Computed values

ordered MoS0.5Se1.5, substitutional tellurium on the selenium site (site 2 of 3) in a sheet, 1 of 18 replaced by optB88-vdW → theoretical widest gap near the Fermi level 1.455 eV, theoretical gap between filled and empty levels 1.455 eV
Ga5N2P2Sb(11-20) surface in R3m, thickness t = 7.3 Å by r²SCAN+SOC → electron affinity 4.32 eV
RbYS2 in R-3m by r2SCAN → lattice constant a 4.066 Å, lattice constant c 22.97 Å; vs observed: a = 4.044 Å (X-ray diffraction)
wolframite-type zinc molybdenum oxide by DD-RSH-CAM+SOC → theoretical widest gap near the Fermi level 4.497 eV, theoretical gap between filled and empty levels 4.497 eV; vs observed: optical gap = 3.17 eV (at an unstated temperature, by optical absorption, on a powder of microcrystals)